Calculated properties

Compound, Space group, System, Functional, Remark, Result, measured
C6N6S3, P21/m, -, HSE06+D3(BJ), -, theoretical VBM–CBM gap 1.69 eV, -
In₂Al₄As₅Sb, P3m1, -0.5% biaxial strain parallel to (0001), MACE-MPA-0+D3(BJ) (machine-learned potential), -, volume 25.4 A^3/atom, -
RhCoZnAl, F4̄3m, -, vdW-DF3-opt1, -, K0 195 GPa, -
ReSn₃S₆Se₂, Pm, -, r2SCAN+rVV10, doubtful: it includes the strain energy of another functional's geometry, enthalpy of formation -0.45 eV per atom, -
YV₂Ru₃, P4/mmm, under an applied pressure of 6 GPa, r2SCAN-L, "doubtful: the average over energy may be far from the value at the Fermi level itself, and can even change the other way", "near-Fermi-level density of states (DOS, window half-width ≈ 0.2 eV) 0.857 states/eV per atom", -
mu-Nb₆Fe₇, R3̄m, -, r2SCAN+rVV10, -, "near-Fermi-level density of states (DOS, window half-width ≈ 0.4 eV) 0.912 states/eV per atom; spin polarization near the Fermi level 10.03 %; maximum local spin moment 2.700 Bohr magnetons", -
La₂BiAs, P4/mmm, under an applied pressure of 1.5 GPa, r²SCAN, -, lattice parameter a 4.517 Å; unit-cell edge length c 6.392 Å; mass density 7.153 g/cm^3; mean nearest-neighbor separation 3.194 Å; shortest bond length from As to its first coordination sphere 3.194 Å; distance from As to its farthest first-shell neighbor 3.196 Å, -
Sn₂SiSe₃S, Cm, "Cm configuration, 56% heteroatomic pairs", GGA-PBEsol, -, volume 27.9 A^3/atom, -
Pt₂ZnIn₂, P3̄m1, under an applied pressure of 8 GPa, rVV10, -, volume 18.6 A^3/atom, -
Pd₃In, Pm3̄m, -, GGA-PBEsol, -, volume 15.6 A^3/atom, -
CaAgBi, P4/nmm, -, r²SCAN, -, volume 26.9 A^3/atom, -
Hg3Cd5S7Se, P3m1, on the lattice of Hg3Zn5S7Se, r²SCAN, -, hole effective mass (harmonic mean over directions) 0.267 m₀, -
In₅GaP₅As, Pmm2, -, GGA-PBEsol, -, theoretical min. direct gap 0.439 eV, -
LaPtGe, P6₃/mmc, -, MACE-MPA-0 (machine-learned potential), -, enthalpy of formation -1.09 eV per atom, -
Zn₂Sc₃AlO₈, R3̄m, -, LAK, doubtful: it includes the strain energy of another functional's geometry, enthalpy of formation -3.15 eV per atom, -
Mn₃NbFe₂, P4/mmm, -, GGA-PBEsol, -, "near-Fermi-level density of states (DOS, window half-width ≈ 0.2 eV) 1.202 states/eV per atom; spin polarization near the Fermi level 46.55 %; GH 80.14 GPa; polycrystalline Young's modulus (Hill) 215.7 GPa; C11 316.8 GPa; C12 189.9 GPa", -
ScAs3Se4Te2, Cm, -, r2SCAN+D3(BJ), -, theoretical VBM–CBM gap 0.57 eV, -
Cu₄ZnCdSi₂S₄Se₄, P1, -0.5% strain applied along the [010] axis, r²SCAN, -, volume 20.0 A^3/atom, -
Al6Si5, R-3c, -, TPSSh, -, theoretical min. direct gap 1.516 eV, -
TlVF₆, R3̄, -, r²SCAN, without LO-TO splitting, top zone-centre optical mode 663 cm-1, -
SeO₂, P2₁2₁2₁, under an applied pressure of 3 GPa, r2SCAN+D3(BJ), -, volume 13.1 A^3/atom, "SeO2 (P42/mbc) at ambient pressure: volume = 14.65 Å³/atom (173 K, diffraction)"
EuSi2, I41/amd, -, WC, -, net magnetization 2.28 Bohr magnetons per atom, -
alpha-PbO2-type SnO₂, Pbcn, +1.2% strain applied along the [001] axis, HSE06, -, theoretical min. direct gap 3.132 eV; median ħω of optical transitions 11.05 eV; strain energy Es 1.211 meV/atom; applied uniaxial stress (σ > 0 for tension) 2.929 GPa, "SnO2 (Pbcn): band gap = 3.74 eV (film, optical transmission)"
Rb2PbI4, C2/m, -, M05-2X, -, theoretical VBM–CBM gap 5.74 eV, -
C₄Cl₃CoO₄Si, R3, -, r2SCAN+D3(BJ), without LO-TO splitting, top zone-centre optical mode 2164 cm-1, -
rh-In₂O₃, -, -4.5% strain applied along the [11̄00] axis, HSE06, -, mean ε_trans 1.656 %, -
SrCoZnGa₂, P4/mmm, -, r²SCAN, -, reflectivity at 589 nm 51.75 %; refractive index at 589 nm 4.519; extinction coefficient at 589 nm 2.647; refractive index at 193 nm 1.075; extinction coefficient at 193 nm 1.938, -
LaNa₂BiS₄, P1̄, "-3% [001] uniaxial strain, lateral dimensions fixed", HSE06, -, theoretical min. direct gap 3.439 eV, -
Gd2AgPtAl8Ge4, C2/m, -, SevenNet-l3i5 (machine-learned potential), without LO-TO splitting, top zone-centre optical mode 302 cm-1, -
Ir₅Ni₇, P3m1, -, SevenNet-0 (machine-learned potential), -, lowest q = 0 optical phonon frequency ν_opt (minus sign if imaginary) 23.84 cm-1, -
Sc₂TaNbO₈, Pnc2, +1.2% biaxial strain parallel to (001), GGA-PBEsol, -, volume 11.6 A^3/atom, -
Sb₂STe₂, P2/m, +1% strain applied along the [010] axis, rev-vdW-DF2, -, reflectivity at 589 nm 70.93 %; refractive index at 589 nm 4.071; extinction coefficient at 589 nm 5.504; refractive index at 193 nm 1.339; extinction coefficient at 193 nm 1.413, -